DFT results

Within vdW-DF2, Ta2Pt2GeSi [Pmc21] is found to have a density of states within about 0.4 eV of the Fermi energy of 0.557 states/eV per atom.

Pd2CuSn [Pmmn, no. 59] was studied in r²SCAN-L, where its density of states within about 0.4 eV of the Fermi energy equals 0.381 states/eV per atom.

Within vdW-DF-cx, Zr3W3C5 [Cm, no. 8] (+1% biaxial strain in the (001) plane) is found to have a density of states within about 0.4 eV of the Fermi energy of 0.384 states/eV per atom.

Within HSE06 hybrid DFT, Mn4Rh4Ir3PtSi4 [P-43m, no. 215] is found to have a density of states within about 0.4 eV of the Fermi energy of 0.220 states/eV per atom, a spin polarization P close to the Fermi level of 60.11 % and a maximum site-projected spin moment of 4.090 μB.

Within DFT (PBEsol), FeCu2Al4 [R-3m, no. 166] (R-3m order with 100% unlike pairs) (remark: doubtful: the average over energy may be far from the value at the Fermi level itself, and can even change the other way) is found to have a density of states within about 0.4 eV of the Fermi energy of 0.390 states/eV per atom.

When unstrained Mn3Sn2 (Pnma) is measured, the ordered moment is 3 μB (powder, for Mn, neutron diffraction at low temperature). Within mTASK, Mn3Sn2 [Pnma, no. 62] (-0.75% biaxial strain in the (001) plane) is found to have a density of states within about 0.4 eV of the Fermi energy of 0.429 states/eV per atom, a spin polarization P close to the Fermi level of -48.38 % and a maximum site-projected spin moment of 3.703 μB.

MgSiB4 [P6/mmm, no. 191] was studied in HSE06 hybrid DFT, where its density of states within about 0.4 eV of the Fermi energy equals 0.133 states/eV per atom.

Ag2AsF8 [C2/m, no. 12] was studied in rev-vdW-DF2, where its density of states within about 0.4 eV of the Fermi energy equals 0.246 states/eV per atom.